How well do first-principles methods describe BaZnBO3F (P-6)?

Lattice constant a
- calculated, GGA-PBE: 5.111 Å
- calculated, r²SCAN: 5.062 Å
- experiment: 5.066 Å (diffraction)
- experiment: 5.066 Å

Lattice constant c
- calculated, r²SCAN: 4.294 Å
- calculated, GGA-PBE: 4.355 Å
- experiment: 4.28 Å

Volume
- calculated, PET-MAD-S 1.6 (machine-learned potential): 13.55 Å³/atom
- calculated, LDA+U: 12.68 Å³/atom
- calculated, LDA: 12.86 Å³/atom
- calculated, SevenNet-l3i5 (machine-learned potential): 14.22 Å³/atom
- calculated, r²SCAN+D3(BJ)-ATM: 13.5 Å³/atom
- calculated, GGA-PBEsol: 13.42 Å³/atom
- calculated, r²SCAN: 13.61 Å³/atom
- calculated, MS1: 13.87 Å³/atom
- calculated, r²SCAN+rVV10: 13.43 Å³/atom
- calculated, GGA-PBE: 14.08 Å³/atom
- calculated, HSE06: 13.7 Å³/atom
- experiment: 13.59 Å³/atom (diffraction)

Band gap
- calculated, r²SCAN+rVV10: 4.18 eV
- calculated, MS1: 4.19 eV
- calculated, PBEsol+U: 3.83 eV
- calculated, GW (G0W0 from r²SCAN): 6.44 eV
- calculated, r²SCAN+D3(BJ)-ATM: 4.28 eV
- calculated, r²SCAN: 4.25 eV
- calculated, G0W0 from r²SCAN: 6.49 eV
- calculated, HSE06: 5.47 eV
- calculated, LDA: 3.88 eV
- calculated, GGA-PBE: 3.66 eV
- calculated, evGW0: 6.82 eV
- calculated, DD-RSH-CAM: 7.78 eV
- calculated, GGA-PBEsol: 3.72 eV
- calculated, LDA+U: 4.02 eV
- experiment: 5.56 eV (optical gap, UV cut-off)